First-principles data

## monoclinic Sc5AlN6 (C2/m, no. 12), uniaxial strain ∥ [100]: -0.5%
DFT-PBE results
total energy per atom referenced to zero strain: 0.337 meV atom⁻¹
uniaxial stress (+ tensile, − compressive): -1.795 GPa

## orthorhombic W2MoO9 (Cmmm, no. 65), ε_biax = -1% in the (010) plane
DFT-PBE results
remark: doubtful: the gap is so narrow that the bands may be inverted
electron band mass: 0.23 m₀

## trigonal In3Ga4AlSe8 (P3m1, no. 156), uniaxial strain ∥ [1-100]: +2%
HSE06@PBE results
theoretical direct gap Eg,dir: 1.111 eV

## Cu10Hg2Sb4S13 (I-42m), -1% biaxial strain in the (001) plane
DFT-PBEsol results
V/N: 19.3 A^3/atom

## perovskite lanthanum lutetium oxide
DFT-PBEsol results
lattice parameter a: 5.981 angstrom
b: 8.330 angstrom
c lattice constant: 5.785 angstrom
crystallographic density Dx: 8.340 g cm⁻³
⟨dNN⟩: 2.229 angstrom
minimum first-shell coordination distance d_min of La: 2.352 angstrom

## rhombohedral In2PCl (R3m, no. 160)
rev-vdW-DF2 results
theoretical direct gap Eg,dir: 1.171 eV

## rhombohedral Ba2PCl (R-3m, no. 166), uniaxial strain ∥ [11-20]: +0.8%
PET-OMat-S (machine-learned potential) results
total energy per atom referenced to zero strain: 0.320 meV atom⁻¹
uniaxial stress (+ tensile, − compressive): 0.348 GPa

## HfTiSn2S8 (C2/m)
DFT-PBE results
V/N: 23.3 A^3/atom

## monoclinic PdNi3Si4 (Pm, no. 6), ε_biax = -0.75% in the (001) plane
GFN1-xTB (tight binding) results
remark: doubtful: it relaxed to a cell whose proportions differ from the given one's by over 8%
V/N: 14.3 A^3/atom

## tetrataenite (NiFe)
PET-OMat-S (machine-learned potential) results
V/N: 11.2 A^3/atom
measured: volume 11.49 Å³/atom (diffraction)

## orthorhombic Ti2CuAl (Pmmm, no. 47)
revTPSS results
remark: doubtful: it includes the strain energy of another functional's geometry
formation energy per atom: -0.22 eV/atom

## rhombohedral potassium chromium disulfide (KCrS2) (R-3m, no. 166), ε_biax = -1.2% in the (0001) plane
DFT (r2SCAN) results
lattice parameter a: 3.604 angstrom
c lattice constant: 21.41 angstrom
crystallographic density Dx: 3.210 g cm⁻³
⟨dNN⟩: 2.605 angstrom
minimum first-shell coordination distance d_min of K: 3.097 angstrom
maximum distance from K to its first-shell neighbors: 3.097 angstrom
measured: unstrained KCrS2 (F5_1 type, R-3m): a = 3.62, c = 21.2 Å

## orthorhombic TaNbO5 (Pmc2_1, no. 26)
DFT-PBEsol results
electron band mass: 0.72 m₀

## HfZrN2Br2, 2D sheet
hybrid DFT (HSE06) results
remark: doubtful
VBM depth below vacuum: 6.86 eV

## monoclinic Li3SbNi2O6 (C2/c, no. 15)
DFT-PBE results
largest atomic spin magnetic moment: 1.534 μB
ΔE relative to the C2/m ordered structure (67% unlike pairs): 85.56 meV atom⁻¹
measured: Li3SbNi2O6 (C2/m): ordered moment 1.62 μB (for Ni, at a low temperature, by neutron diffraction, on a powder)

## B2 NiGa
PET-OMat-S (machine-learned potential) results
V/N: 12.4 A^3/atom
measured: volume 12.09 Å³/atom (diffraction)

## tetragonal strontium bismuth tantalate
DFT-PBEsol results
V/N: 13.4 A^3/atom
measured: volume 13.85 Å³/atom (diffraction)

## fluorite-type cobalt disilicide, [001], [110] shear strain component = +1.5%
DFT (LDA) results
remark: without LO-TO splitting
highest optical phonon frequency at Γ: 352 cm^-1

## trigonal tellurium, uniaxial strain ∥ [1-100]: -0.5%
PBE+D3(BJ) results
theoretical electronic band gap: 0.00 eV
measured: unstrained Te (P3121): band gap 0.33 eV (298 K)

## monoclinic AgCrHfS4 (P2/m, no. 10), uniaxial strain ∥ [100]: +0.8%
HSE03 results
largest atomic spin magnetic moment: 3.053 μB

## monoclinic Pt3PdGeSi3 (Pm, no. 6), uniaxial strain ∥ [100]: +2%
SevenNet-l3i5 (machine-learned potential) results
V/N: 15.8 A^3/atom

## monoclinic Hf3CN2 (P2_1/m, no. 11)
DFT (r2SCAN) results
formation energy per atom: -1.78 eV/atom

## tetragonal Pb2ZrSnO6 (P4/mmm, no. 123), at 8 gigapascals
DFT (r2SCAN) results
V/N: 13.4 A^3/atom

## monoclinic Ga4P2AsSb (Cm, no. 8)
DFT-PBE results
theoretical electronic band gap: 0.33 eV